{"formula": "rhombohedral titanium monochloride (TiCl)", "sg": "R-3m, no. 166", "xc": "r2SCAN+rVV10", "volume [Å³ per atom]": 18.8}
{"formula": "Na3SbO3", "sg": "I-43m", "xc": "r²SCAN", "volume [Å³ per atom]": 15.1}
{"formula": "Ba5Pd4As4", "sg": "Immm", "xc": "r²SCAN", "volume [Å³ per atom]": 27.9}
{"formula": "Li3AgCl4", "sg": "R3m", "xc": "r²SCAN", "volume [Å³ per atom]": 27.7}
{"formula": "tetragonal LuZrSb", "sg": "I4/mmm, no. 139", "xc": "r²SCAN", "volume [Å³ per atom]": 24.4}
{"formula": "monoclinic InTiSeBr5", "sg": "Pc, no. 7", "xc": "r2SCAN+rVV10", "volume [Å³ per atom]": 29.0}
{"formula": "tetragonal BaCaPt", "sg": "P4/nmm, no. 129", "xc": "r2SCAN+rVV10", "volume [Å³ per atom]": 30.6}
{"formula": "PuAl4", "sg": "I4/mmm", "xc": "r²SCAN", "volume [Å³ per atom]": 19.8}
{"formula": "monoclinic PbAlF5", "sg": "P2/c, no. 13", "xc": "r²SCAN", "volume [Å³ per atom]": 12.6}
{"formula": "orthorhombic ZrMoRu2P2", "sg": "Pmn21, no. 31", "xc": "PBEsol", "volume [Å³ per atom]": 14.0}
{"formula": "monoclinic Sr2ZnF6", "sg": "P21/c, no. 14", "xc": "PBEsol", "volume [Å³ per atom]": 14.2}
{"formula": "Re3Ge3As4", "sg": "Im-3m", "xc": "r²SCAN", "volume [Å³ per atom]": 16.9}
{"formula": "orthorhombic BaSrPtAg", "sg": "Pmmn, no. 59", "xc": "PBE", "volume [Å³ per atom]": 31.7}
{"formula": "trigonal Al7N5", "sg": "P3m1, no. 156", "xc": "r²SCAN", "volume [Å³ per atom]": 11.9}
{"formula": "Ca3SiO", "sg": "Pm-3m", "xc": "r²SCAN", "volume [Å³ per atom]": 20.7, "experimental value": "Ca3SiO (Pnma): volume = 20.98 Å³/atom (diffraction)"}
{"formula": "orthorhombic BaSrPt2", "sg": "Pmmn, no. 59", "xc": "r2SCAN+rVV10", "volume [Å³ per atom]": 27.4}